{"formula": "tetragonal AuSn4", "sg": "#88", "xc": "r²SCAN", "cell volume per atom [Å3/atom]": 26.1, "lab value": "AuSn4 (Aea2): volume 24.84 Å³/atom (diffraction)"}
{"formula": "rhombohedral Mg2GaVO6", "sg": "#146", "xc": "r²SCAN", "cell volume per atom [Å3/atom]": 10.0}